DFT results

HSE06 hybrid DFT predicts that PbGe3O8 (space group #10) has a computed band gap of 2.06 eV.
WC predicts that AlAuRuMn (space group #216) has a magnetization M of 1.04 μ_B/atom.
r2SCAN meta-GGA predicts that VMnF6 (space group #148) has a D(E) averaged from about 0.2 eV below to about 0.2 eV above EF of 0.499 states/eV per atom, a spin polarization near EF of 100 % and a maximum spin magnetic moment on a single atom of 4.162 μ_B.
N12 predicts that silver gallium selenide (AgGaSe2) (space group #38) has a D(E) averaged from about 0.4 eV below to about 0.4 eV above EF of 0.218 states/eV per atom.
DFT (PBEsol) predicts that MnMo2Ta (space group #71) has a computed band gap of 0.00 eV.
r²SCAN+SOC gives CuYSrSe3 (space group #63) (remark: doubtful: it includes the strain energy of another functional's geometry) a formation energy of -1.81 eV per atom.
r2SCAN meta-GGA predicts that Cu2LaAsP (space group #107) (constrained to the LaRu2AsP lattice) has a mean NN distance of 2.550 angstrom and an average distance from the Cu site to its 4 nearest neighbors of 2.426 angstrom.
PET-MAD-S 1.6 (machine-learned potential) predicts that NbWSi (space group #59) (remark: doubtful: it relaxed to a cell whose proportions differ from the given one's by over 8%) has a mean atomic volume of 15.6 Å³ per atom.
r2SCAN meta-GGA gives Hf2TaSn (space group Cmcm) a formation energy of -0.22 eV per atom.
PET-MAD-S 1.6 (machine-learned potential) predicts that CsAgPo (space group P4/nmm) (+2% biaxial strain in the (001) plane) (remark: without LO-TO splitting) has a highest-frequency Γ mode without LO–TO splitting of 84 cm⁻¹.
LDA+SOC predicts that AuRu2Ca3 (space group #123) (remark: doubtful) has a magnetization M of 0.31 μ_B/atom.
DFT (PBEsol) gives Na6H4IBr (space group #12) a computed direct band gap of 2.616 eV.
HSE06 hybrid DFT predicts that Al2Pt3Mo (space group #123) (constrained to the MoRh3Al2 lattice) has a frequency of the lowest Γ-point optical mode (negative values denote imaginary frequencies) of 75.80 cm⁻¹.
r²SCAN+rVV10 gives RuCrVTa (space group #99) a D(E) averaged from about 0.2 eV below to about 0.2 eV above EF of 0.351 states/eV per atom and an avg. Fermi velocity vF of 3.794 10⁵ m/s.
AM05 gives WAl (space group Fd-3m) a formation energy of -0.03 eV per atom.
DFT-LDA gives WCaF6 (space group #225) (remark: doubtful: the average over energy may be far from the value at the Fermi level itself, and can even change the other way) a D(E) averaged from about 0.2 eV below to about 0.2 eV above EF of 1.730 states/eV per atom.
PET-MAD-S 1.6 (machine-learned potential) gives InTi3B (space group #221) a formation energy of -0.48 eV per atom.
r²SCAN+D3(BJ)-ATM+SOC predicts that YSc3In2N6 (space group P3m1) (+4.5% biaxial strain in the (10-10) plane) has a strain energy of 58.66 meV atom⁻¹ and a direction-averaged in-plane stress σip (positive for tension) of 15.62 GPa.
r2SCAN meta-GGA gives Ga4InBP6 (space group #156) a CBM effective mass of 0.20 m0.
HSE06 hybrid DFT gives CGe2Pb5 (space group I-42m) a computed band gap of 0.00 eV.
DFT (PBEsol) predicts that CaCs2S2O8 (space group #166) (remark: doubtful) has a hole eff. mass (directional harmonic avg.) of 9.115 m0.
r2SCAN meta-GGA gives In2AlLaO6 (space group #148) a mean atomic volume of 13.9 Å³ per atom.
PET-MAD-S 1.6 (machine-learned potential) predicts that Sr3BaAsGe3 (space group #25) has a formation energy of -0.82 eV per atom.
Experiment gives Al0.5In0.5P (alloy, F-43m) a smallest direct gap of 2.61 eV (film, 6e+17 carriers per cm³, p-type cladding layer in laser structure, photoreflectance). evGW0@PBEsol gives AlInP2 (space group #115) (biaxial ε∥ = +2%, (001) plane) a computed band gap of 2.29 eV.
When Ni2B (I4/mcm) is measured, the volume is 8.82 Å³/atom (diffraction). DFT (PBEsol) predicts that dinickel boride (Ni2B) (space group #12) has a mean atomic volume of 8.7 Å³ per atom.
r2SCAN meta-GGA predicts that MgHe2TiF6 (space group #225) (remark: doubtful) has a CBM effective mass of 6.27 m0.
Measurements on SnZnBa (P63/mmc) find a volume of 31.37 Å³/atom (diffraction). optB88-vdW gives SnZnBa (space group #194) a mean atomic volume of 31.6 Å³ per atom.
revTPSS predicts that Al9Y2Sr (space group #166) (constrained to the LaY2Al9 lattice) has a D(E) averaged from about 0.4 eV below to about 0.4 eV above EF of 0.461 states/eV per atom.
optB86b-vdW predicts that Pt3Cu2 (space group R-3m) has a D(E) averaged from about 0.2 eV below to about 0.2 eV above EF of 0.858 states/eV per atom.
PET-OMat-S (machine-learned potential) predicts that Cu5Ag (space group #65) has a mean atomic volume of 12.8 Å³ per atom.
In the lab, BaF2 (Fm-3m) shows a = 6.2 Å (fluorite type) and a density of 4.893 g/cm³ (cubic, 298 K). r2SCAN meta-GGA predicts that cubic BaF2 (space group Fm-3m) (started as fluorite) has a unit cell dimension a of 6.187 angstrom, a theoretical density of 4.917 g/cm³, a mean NN distance of 2.679 angstrom and a minimum nearest-neighbour distance for Ba of 2.679 angstrom.
Measurements on unstrained Rh3Ti (Pm-3m) find a band gap of 0 eV (a metal, no gap). rMS-RPBEl gives L12 Rh3Ti (-1.5% strain applied along the [001] axis) a computed band gap of 0.00 eV.